DFT results

compound  symmetry  system  method  remark  result  expt.
ordered Zr0.5Ti0.5O2  Pmn21  -  PBEsol  -  theoretical bandgap energy 3.3 eV  Zr0.5Ti0.5O2 (alloy, Pbcn): band gap = 3.65 eV (diffuse reflectance at room temperature)
NbSe2F  P212121  -  PBE  doubtful: it includes the strain energy of another functional's geometry  E_form -1.2 eV atom⁻¹  -
Pt2Si3  P63/mmc  -2.25% biaxial strain in the (0001) plane, other dimensions held  MACE-MPA-0 (machine-learned potential)  -  softest optical mode frequency at q = 0 (negative if unstable) 47.41 cm⁻¹  -
CuVCl2F  C2/m  at 1.5 GPa  r2SCAN  -  maximum spin magnetic moment on a single atom 2.596 Bohr magnetons  -
Ni5PdFeRe  P4/mmm  -  MACE-MPA-0 (machine-learned potential)  -  atomic volume 12 Å3/atom  -
BiSbSe3  -  sheet, -1% biaxial strain in its plane  PBEsol  -  theoretical bandgap energy 0.7 eV  -
MoZrN2  R-3m  at 20 GPa  PBEsol  -  DOS within ~0.2 eV of E_F 0.487 states/eV per atom; Fermi-surface average of v_F 5.291 10⁵ m/s  -
RbAgO  I4/mmm  -1.5% biaxial strain in the (100) plane  PBEsol  -  theoretical bandgap energy 1.5 eV  -